DFT results

Task: estimate the r2SCAN result for C in No. 227 (with an isotropic external pressure maintained at 4 GPa).
Answer: lattice parameter a 3.548 angstrom
Experiment gives C (diamond, Fd-3m) at ambient pressure a = 3.57 Å.

Q: What does r²SCAN ΔSCF on r²SCAN+rVV10 geometries give for a Cl atom (in C2H6ClSi; bonded to Si; accepting an H bond from N) of the adsorbed product of the step N-H* + SiMe3Cl → N-SiMe2Cl* + CH4 on Si3N4(0001) (β phase, NH2: 6.0 nm⁻², NH: 6.0 nm⁻²) (θ = 0.67 nm⁻²) (remark: not checked against measurements; the product may have lower forms)?
A: The Cl 2p3/2 BE shift (ref. Si-bonded Cl in TMCS gas) is -1.56 eV, the initial-state part of the Cl 2p3/2 shift (relative to Cl bonded to Si in gaseous SiMe3Cl) is -0.50 eV and the final-state (screening) part of the Cl 2p3/2 shift (relative to Cl bonded to Si in gaseous SiMe3Cl) is -1.06 eV.

Q: What does rev-vdW-DF2 give for (benzene)(1,3-cyclohexadiene)ruthenium adsorbed on TiN(111), with a full layer of O in the places of the next N, and H on one O in three (coverage 1.08 × 10¹⁴ cm⁻², molecular state) (remark: not checked against measurements; an idealized termination)?
A: The adsorption energy, negative when adsorption is favourable is -0.82 eV.

Task: estimate the scalar-relativistic r²SCAN result for a free pair of neutral niobium and barium atoms (spin-polarized (unrestricted), lowest state found).
Answer: net number of unpaired spins at a separation of 1.5 Å 3, net number of unpaired spins at a separation of 1.6 Å 3, net number of unpaired spins at a separation of 1.8 Å 3, net number of unpaired spins at a separation of 2 Å 1 and net number of unpaired spins at a separation of 2.2 Å 5

Task: estimate the r²SCAN+rVV10 result for a freestanding (0001)-oriented film of wurtzite ZnO (P63mc, 3 cation layers thick) ((2×2) surface cell of 36 Å², F⁻ added to the positive face and H⁺ to the negative face, 2 of each) (remark: not checked against measurements; rough).
Answer: E(triplet) − E(singlet) 3.1 eV

Q: What does r2SCAN give for the Frank partial of interstitial type in InP in F-43m (Burgers vector 1/3⟨111⟩, line along ⟨110⟩, fault plane (111), lowest core structure found, dipole array with cores 21 Å apart) (remark: not checked against measurements; the cell has little or no gap, so it may not be converged)?
A: The min. bond angle (P core) is 72 deg and the maximum bond angle at the P core is 142 deg.

Task: estimate the LAK on r²SCAN geometries result for an O atom (bonded to 2 In and 1 Zn; 2.92 Å from the defect) at interstitial H (charge -1; as a hydroxyl; nearest metals Zn at 2.5 Å, In at 2.7 Å, In at 2.9 Å, Zn at 3.0 Å and In at 3.4 Å) in amorphous InGaZnO4 of low density (5.24 g/cm³) (remark: such values missed their lab check; a learned potential made the glass; the structure isn't a minimum in HSE06; it may ionize in a larger cell; metals trap two of the electrons, and in HSE06 such forms are almost never as stable as charge +1).
Answer: nuclear quadrupole coupling constant C_Q of ¹⁷O 4.43 MHz

Task: estimate the transition-state theory on r²SCAN+rVV10 result for the reaction RuCp2 → C10H9Ru* + H* (by C-H scission; RuCp2 = bis(cyclopentadienyl)ruthenium) at a full inhibitor layer of acetic acid (bound by AcOH → C2H3O2* + ½ H2; 6.7 per nm²), less one molecule per cell, on bare Cu(111) (1.48 nm² cell, gas at 10 Pa) (remark: not checked against measurements; an unconfirmed saddle; the inhibitors move aside, over an unknown barrier; with estimated vibrations).
Answer: Arrhenius activation energy referenced to the adsorbed state at 250 °C 2.22 eV, log10(A / s⁻¹) for the reaction from the adsorbed state at 250 °C 12.7, log10 k_fwd (k_fwd in s⁻¹, adsorbed reactant) at 250 °C -8.7, log10 of the rate constant of the reverse reaction in s⁻¹ at 250 °C 9.8 and log10 of the probability of reaction per gas-surface collision at 250 °C -19.9